Simulation summary

Y6ScGaN8 (space group P2/m) / GGA-PBE / mean electron mass 0.19 electron masses
ordered P2Se0.5S2.5 (space group Cm) / PBE+D3(BJ) / lattice constant a 12.69 Å / lattice constant b 3.417 Å / lattice constant c 8.816 Å / density 3.159 g/cm³ / mean distance to the nearest neighbour 2.236 Å / β of the conventional cell 92.31 °
tetragonal CuMnAs (space group P4/nmm) / GGA-PBE / energy of formation -0.05 eV per atom
Cd3Mg5S8 (space group P3m1) / GGA-PBEsol / density 3.175 g/cm³ / mean distance to the nearest neighbour 2.463 Å / lattice constant a 4.051 Å / lattice constant c 26.32 Å / mean distance from the Mg site to its 4 nearest neighbours 2.456 Å
Cu2ZnSnSSe3 (space group Cm), +3% (001) biaxial strain, out-of-plane dimension fixed / PBE+D3 / energy relative to the unstrained cell 16.40 meV/atom / mean in-plane stress, positive in tension 3.735 GPa
NiO (space group Cmce), lattice parameters set to SnO values / PBE+rVV10L / density of states within about 0.4 eV of the Fermi level 0.704 states/eV per atom / spin polarisation near the Fermi level -76.41 % / largest spin moment on one atom 1.480 μB [expt.: unstrained NiO (Fm-3m): ordered moment 2 μB (for Ni, bulk)]
Cd2HgS3 (space group I-4m2), +1% (001) biaxial strain / PET-OMat-S+D3(BJ) (machine-learned potential) / volume 25.6 Å³ per atom
GdNiAl3 (space group Pnma) / PBE+U / largest spin moment on one atom 6.950 μB
VWO5 (space group Amm2), lattice parameters set to IrWO5 values / GGA-PBEsol / net moment 0.12 μB per atom
Hf3GeO8 (space group P-4m2) / GGA-PBEsol (remark: doubtful) / mean distance to the nearest neighbour 1.998 Å
AuCuZn2Si2 (space group F222) / vdW-DF / energy of formation 0.20 eV per atom
YGaAl2N4 (space group C2/m) / PET-OMAD-S (machine-learned potential) / volume 10.1 Å³ per atom
HfNb2N3 (space group I4/mmm) / GGA-PBEsol / density of states within about 0.2 eV of the Fermi level 0.412 states/eV per atom
BaCl2 (space group Pnma), lattice parameters set to BaBr2 values / GGA-PBE / mean electron mass 0.39 electron masses
Ni3Sb (space group P63/mmc), +1% (0001) biaxial strain / WC / theoretical band gap 0.00 eV
BeMnN2 (space group P63/mmc) / MACE-MPA-0 (machine-learned potential) / volume 7.3 Å³ per atom
ScSbO4 (space group P-4m2) / GGA-PBE / density of states within about 0.2 eV of the Fermi level 0.023 states/eV per atom
CaMnF2I2 (space group R-3m), lattice parameters set to CaHgF2I2 values / GGA-PBE / largest spin moment on one atom 4.442 μB
MgCdSn2O6 (space group R3) / SevenNet-l3i5 (machine-learned potential) / elastic constant C44 42.87 GPa / Poisson's ratio (Hill average) 0.317 / longitudinal speed of sound in a polycrystal 5.752 km/s / transverse speed of sound in a polycrystal 2.975 km/s / elastic Debye temperature 426.2 K
Co2Si (space group P63/mmc), at 6 GPa / GGA-PBEsol / density of states within about 0.2 eV of the Fermi level 0.858 states/eV per atom
TaCoNiSi2 (space group I-4m2) / PW91 (remark: doubtful: it includes the strain energy of another functional's geometry) / energy of formation -0.45 eV per atom
Lu3CuS3Te2 (space group P-62m) / PET-OMAD-S (machine-learned potential) / lowest optical phonon at the zone centre (negative if imaginary) 21.31 cm⁻¹
PbZnSeTe (space group Pmm2) / PBE+D3(BJ) (remark: without LO-TO splitting) / top optical phonon 205 cm⁻¹
gamma′-Ni3Al (space group Pm-3m) / r²SCAN / density of states within about 0.2 eV of the Fermi level 0.586 states/eV per atom / mean Fermi velocity 3.092 10⁵ m/s / spin polarisation near the Fermi level -63.97 % / largest spin moment on one atom 0.328 μB [expt.: ordered moment 0.075 μB (cubic Cu3Au type (L1_2), for Ni, magnetisation)]